Simulation summary

- rock-salt SnTe (Fm-3m): vdW-DF2 theoretical least direct gap 0.44 eV [measured: band gap 0.18 eV (rock salt)]
- I₃Zr (Pmmn): PET-MAD (a learned potential that was trained on r2SCAN), at its own relaxed structure and not DFT's volume 41 Å³ per atom [measured: I3Zr (P63/mcm): volume 37.78 Å³/atom (diffraction)]
- F₃Sb (Ama2): B3LYP theoretical band gap 6.1 eV [measured: optical gap 4.3 eV (UV-vis-NIR absorption edge)]
- GdFeO3 (Pnma): PBE, under hydrostatic pressure bulk modulus 165 GPa [measured: bulk modulus 182 GPa (GdFeO3-type perovskite, isothermal, from high-pressure compression)]
- Cs₂HgSe₈Sn₃ (P2₁2₁2₁): DFT-LDA volume 31 Å³ per atom [measured: volume 33.20 Å³/atom (293 K, diffraction)]
- full-Heusler Fe₂SnV: vdW-DF2 spin moment of Fe 1.57 μB, spin moment of V 0.00 μB
- hcp Sc (P6₃/mmc): revTPSS bulk modulus 57 GPa [measured: bulk modulus 56.6 GPa (hexagonal)]
- SrSn2Se4 (Fdd2): BEEF-vdW (remark: it relaxed far from the starting structure) lattice constant a 21.800 Å, lattice constant b 21.619 Å, lattice constant c 15.541 Å [measured: a = 21.892, b = 21.893, c = 13.547 Å (293 K, diffraction, on the paper's own axes)]